{"compound": "tin monoxide", "space_group": "Pmn21, #31", "system": "Gd replacing Sn, in the growth environment that most promotes this defect", "method": "r2SCAN+rVV10 with HSE06 band edges", "remark": "further charges may be stable", "formation energy with Fermi level at valence band top (charge +1) [eV]": 1.01, "formation energy with Fermi level at valence band top (charge 0) [eV]": 3.05}
{"compound": "Ba3O2Cl", "space_group": "C2/m", "method": "r2SCAN+rVV10", "field gradient Vzz (Cl) [×10²¹ V/m²]": 0.82, "field gradient's asymmetry (Cl)": 0.51, "quadrupole coupling size (Cl) [MHz]": 1.62, "highest NQR line (Cl) [MHz]": 0.843}
{"compound": "TaNiTe5", "space_group": "Cmcm, #63", "system": "mobile electrons", "method": "HSE06 + SOC", "Seebeck coefficient at 300 K (doping 1e+20 per cm³) [μV/K]": -1, "Seebeck coefficient at 300 K (doping 1e+21 per cm³) [μV/K]": -3}
{"compound": "diamond-cubic germanium", "space_group": "Fd-3m, #227", "system": "substitutional Ru atom", "method": "HSE06", "remark": "further charges may be stable", "emission width at 300 K (hole capture at charge -1) [eV]": 0.26}
{"compound": "NbCrPt2", "space_group": "P4/mmm", "method": "r2SCAN", "field gradient Vzz (Pt) [×10²¹ V/m²]": -3.01, "field gradient's asymmetry (Pt)": 0.34}
{"compound": "Mg5Au2Zn", "space_group": "Pbam, #55", "method": "r2SCAN", "field gradient Vzz (Au) [×10²¹ V/m²]": -5.99, "field gradient's asymmetry (Au)": 0.50, "quadrupole coupling size (Au) [MHz]": 79.2, "highest NQR line (Au) [MHz]": 41.3}
{"compound": "cubic RuAl(110)/cubic Y3Al5O12(110) stack", "method": "r2SCAN+rVV10", "interface dipole [eV]": 1.37}
{"compound": "Im-3m Fe(110) on F-43m NbFeSb(110)", "method": "r2SCAN+rVV10", "interface dipole [eV]": 0.58}
{"compound": "Sr2Ca6IrPd", "space_group": "Fm-3m, #225", "system": "193Ir Mössbauer spectroscopy", "method": "r2SCAN", "isomer shift against Ir metal (Ir) [mm/s]": 2.57, "quadrupole splitting (Ir) [mm/s]": 0.00}
{"compound": "RbBaFeH6", "space_group": "F-43m, #216", "method": "r2SCAN", "mean Bader charge (Rb) [e]": 0.78, "mean Bader charge (Ba) [e]": 1.52, "mean Bader charge (Fe) [e]": 0.70, "mean Bader charge (H) [e]": -0.50}
{"compound": "Sr4Ta2O9", "space_group": "P63/m", "method": "r2SCAN", "electron polaron mass [m_e]": 3.5, "hole Frohlich coupling": 10.0}
{"compound": "film of tetragonal AgGaS2(101) on chalcopyrite MgGeP2(101), fit 2", "method": "r2SCAN+rVV10 with dielectric-dependent hybrid r2SCAN band edges", "remark": "this method missed its lab check", "conduction offset (film less substrate) [eV]": -0.17}
{"compound": "C4H2KN3O", "space_group": "P21/c, #14", "system": "holes in the valence band", "method": "HSE06 + SOC", "remark": "The holes are so heavy that they may hop rather than move in bands, which the calculation assumes", "highest power factor over relaxation time (300 K) [×10¹⁰ W/(m K² s)]": 3.2, "highest power factor over relaxation time (600 K) [×10¹⁰ W/(m K² s)]": 2.0, "highest power factor over relaxation time (900 K) [×10¹⁰ W/(m K² s)]": 1.4}
{"compound": "CuInZrS3", "space_group": "Cmcm, #63", "method": "r2SCAN + SOC", "remark": "The undoped crystal's own electrons and holes change the coefficient by 10 μV/K or more up to 10¹⁸ per cm³ at 600 K and up to 10¹⁹ at 900 K, and the second set's often at heavier doping and lower temperature too. Those values hang on the gap, and on giving electrons and holes the same relaxation time. r2SCAN usually makes a gap too narrow. HSE06 gives these bands a gap of 1.14 eV", "undoped Seebeck coefficient (a, 300 K) [μV/K]": -832, "undoped Seebeck coefficient (b, 300 K) [μV/K]": 1133}
{"compound": "ScAl3N4", "space_group": "Cm, #8", "system": "Al self-interstitial", "method": "HSE06", "transition level above valence band (+3/+2) [eV]": 2.88, "transition level below conduction band (+3/+2) [eV]": 2.14, "transition level above valence band (+2/+1) [eV]": 3.80, "transition level below conduction band (+2/+1) [eV]": 1.23, "transition level above valence band (+1/0) [eV]": 4.11, "transition level below conduction band (+1/0) [eV]": 0.92}
{"compound": "CuZrTiSe4", "space_group": "Imma, #74", "method": "r2SCAN + SOC", "orbital moments (spins along c, Zr) [μB]": -0.004, "orbital moments (spins along c, Ti) [μB]": -0.014}
{"compound": "Sc4Co2Ni", "space_group": "R-3m, #166", "method": "r2SCAN + SOC", "orbital moments (spins along a, Co) [μB]": 0.033, "orbital moments (spins along a, Ni) [μB]": 0.010, "orbital moments (spins along [0.50 1 0.12], Co) [μB]": 0.033, "orbital moments (spins along [0.50 1 0.12], Ni) [μB]": 0.011}
{"compound": "marcasite-type CuSe2(010)/monoclinic BiS2(110) Schottky contact", "method": "r2SCAN+rVV10 with HSE06 band edges", "remark": "this method failed a lab check: a barrier's change between two metals on one substrate", "electron barrier [eV]": 0.84}
{"compound": "Pr3RuCl3", "space_group": "Pnma, #62", "method": "r2SCAN+rVV10", "states at Fermi level [per eV per atom]": 0.32, "unenhanced Sommerfeld coefficient [mJ/(mol K²)]": 5.32, "net moment without 4f moments [μB per formula unit]": 0.00}
{"compound": "Na2PaGeSe4", "space_group": "P2/m, #10", "method": "r2SCAN+rVV10", "computed least direct gap [eV]": 0.69}
{"compound": "MgVF4", "space_group": "Cmmm", "method": "r2SCAN + SOC", "magnetic anisotropy constant [MJ/m³]": 0.031, "magnetic anisotropy energy [meV per magnetic atom]": 0.013}
{"compound": "β-gallium oxide", "system": "interstitial K", "method": "r2SCAN with HSE06 band edges", "transition level above valence band (+1/0) [eV]": 4.15, "transition level below conduction band (+1/0) [eV]": 0.03}
{"compound": "SrCuSeF", "space_group": "P4/nmm", "method": "GW (G₀W₀@r2SCAN)", "computed least direct gap [eV]": 2.84, "computed band gap with spin-orbit coupling [eV]": 2.80, "computed least direct gap with spin-orbit coupling [eV]": 2.80, "lab value": "SrCuSeF (P4/nmm): band gap = 2.8 eV (film, UV-vis-NIR optical transmission)"}
{"compound": "Ca4PdAu2", "space_group": "R-3m", "method": "r2SCAN", "quadrupole coupling size (Au) [MHz]": 69.2, "highest NQR line (Au) [MHz]": 34.6}
{"compound": "stannite Cu2HgGeS4", "space_group": "I-42m", "system": "Cu on Hg's site", "method": "DD-RSH-CAM", "transition level above valence band (0/-1) [eV]": 0.82, "transition level below conduction band (0/-1) [eV]": 0.63}
{"compound": "K4NiPd3O8", "space_group": "C2/m, #12", "method": "r2SCAN+U shifted to the HSE06 gap", "onset of direct absorption at 10 per μm [eV]": 2.94}
{"compound": "Sr2Co0.5Ca0.5WO6", "space_group": "P-1, #2", "system": "random substitutional alloy", "method": "r2SCAN+U", "mixing energy [meV/atom]": 6.3, "interaction parameter [eV per shared site]": 0.252, "net spin moment [μB/atom]": 0.00}
{"compound": "Sr6ON2F3", "space_group": "C2/m, #12", "method": "r2SCAN", "nearest neighbours (Sr–F) [Å]": 2.49, "nearest neighbours (Sr–O) [Å]": 2.55, "nearest neighbours (Sr–N) [Å]": 2.57}
{"compound": "Fe on CdTe(001)", "method": "r2SCAN", "interface energy [J/m²]": 1.42}
{"compound": "Pt3In2Ga2", "space_group": "C2/m, #12", "method": "r2SCAN", "daylight through a 10 nm film [%]": 33}
{"compound": "Zr2MnAl", "space_group": "P4/mmm, #123", "method": "r2SCAN + SOC", "orbital moments (spins along c, Zr) [μB]": -0.014, "orbital moments (spins along c, Mn) [μB]": -0.003, "orbital moments (spins along a, Zr) [μB]": -0.009, "orbital moments (spins along a, Mn) [μB]": 0.002}
{"compound": "SrYAuS3", "space_group": "Cmcm, #63", "system": "197Au Mössbauer spectroscopy", "method": "r2SCAN", "quadrupole splitting (Au) [mm/s]": 1.63, "field gradient Vzz (Au) [×10²¹ V/m²]": 13.4, "field gradient's asymmetry (Au)": 0.98}